Formula, Symmetry, System, observed, Method, Remark, Result
monoclinic InGa4Sb5, #8, "neutral gallium antisite on the antimony site (Ga_{Sb}) (site 5 of 5), 30-atom simulation cell", -, r²SCAN, "doubtful: the moment doesn't fit the electron count, so bands are partly filled on this k-mesh", calculated gap between filled and empty levels 0.000 eV
anti-NiAs-type rhodium monoboride, -, -, -, GGA-PBE, -, density of states within about 0.2 eV of the Fermi level 0.132 states/eV per atom
GeSiO4, Cmmm, "neutral Ge vacancy, 24-atom cell", -, r²SCAN, -, calculated widest gap near the Fermi level 3.400 eV; calculated gap between filled and empty levels 0.000 eV
monoclinic GaAl4P3As2, #8, -, -, GGA-PBE, -, lattice constant a 6.854 Å; lattice constant b 19.78 Å; lattice constant c 3.958 Å
monoclinic Ge4S2SeTe, #6, -, -, r²SCAN, -, calculated band gap 0.78 eV
monoclinic TiTaSi4, #5, "zirconium replacing titanium (Zr_{Ti}), substitution level 1/5", -, r²SCAN+SOC, doubtful: it includes the strain energy of another functional's geometry, substitution energy -0.01 eV
Sn, -, "(110) film, about 10 Å thick, with Si for the outermost Sn", -, GGA-PBE, -, density of states within about 0.2 eV of the Fermi level 0.658 states/eV per atom
monoclinic Pb4Se3Te, #12, "(100) slab, 21.4 Å thick film", -, revPBE, -, calculated band gap 0.66 eV
orthorhombic Fe3CoIr3In, #47, -, -, GGA-PBEsol, -, density 14.09 g/cm³; mean distance to the nearest neighbour 2.550 Å; lattice constant a 3.005 Å; lattice constant b 4.229 Å; lattice constant c 8.509 Å; mean distance from Ir to its 8 nearest neighbours 2.608 Å
LiSbTi2S6, R3, "neutral S interstitial, 30-atom cell", -, GGA-PBE, -, calculated widest gap near the Fermi level 0.293 eV; calculated gap between filled and empty levels 0.293 eV
cubic Y3SiN4Br, #215, "hafnium replacing yttrium (Hf_{Y}), substitution level 1/12", -, GGA-PBE, -, calculated widest gap near the Fermi level 1.611 eV; calculated gap between filled and empty levels 0.000 eV
orthorhombic CsYCdSe3, #63, -, "a = 4.239, b = 15.819, c = 11.064 Å (153 K, diffraction, on the paper's own axes)", r²SCAN, -, lattice constant a 4.278 Å; lattice constant b 16.12 Å; lattice constant c 11.17 Å
trigonal Ga2AlP3, #156, "(11-20) slab, 9.7 Å thick film", -, GGA-PBE, -, electron affinity 4.42 eV
trigonal zinc silicon nitride, #156, "(11-20) slab, 7.7 Å thick film", -, HSE06@PBE, -, electron affinity 3.79 eV
NaCl-type strontium telluride, -, -, -, WC, -, shear modulus (Hill average) 21.82 GPa; Young's modulus (Hill average) 54.51 GPa; elastic constant C11 87.55 GPa; elastic constant C12 10.54 GPa; elastic constant C44 14.63 GPa; Poisson's ratio (Hill average) 0.249
orthorhombic W3GeSi5, #42, "indium replacing silicon (In_{Si}) (next to 3 Ge, 2 Si and 5 W), substitution level 1/15", -, r²SCAN, doubtful: it includes the strain energy of another functional's geometry, substitution energy 2.21 eV
InBi, P4/nmm, -, volume 29.88 Å³/atom (diffraction), GGA-PBEsol, -, volume 29.2 Å³/atom
hexagonal Ge3Si3N8, #174, "neutral silicon vacancy defect (Vac_{Si}), pure-element reservoirs, 28-atom supercell", -, GGA-PBEsol, -, formation energy 11.84 eV
MgZn2O3, Ama2, -, -, rigid-ion Morse (force field), -, volume 14.5 Å³/atom
monoclinic lithium tetrachlorogallate, #12, "isolated sheet, 2 ML", -, HSE06@PBE, -, calculated smallest direct gap 4.578 eV
orthorhombic ScPb2TaO6, #38, "copper replacing lead (Cu_{Pb}), substitution level 1/8", -, GGA-PBEsol, -, substitution energy 2.87 eV
monoclinic ZrSnSe4, #10, -, -, PW91, -, density of states within about 0.2 eV of the Fermi level 0.239 states/eV per atom
NbSi3C4, R3m, "(11-20) surface, 7.8 Å film", -, r²SCAN, -, density of states within about 0.2 eV of the Fermi level 0.171 states/eV per atom
trigonal Zn2SSe, #156, "phosphorus replacing sulfur (P_{S}) (site 2 of 2), dopant: P, 25%", -, LDA, -, lattice constant a 3.820 Å; lattice constant c 12.76 Å; mean distance from the doped site to its 4 nearest neighbours 2.337 Å; change in volume per atom 0.018 %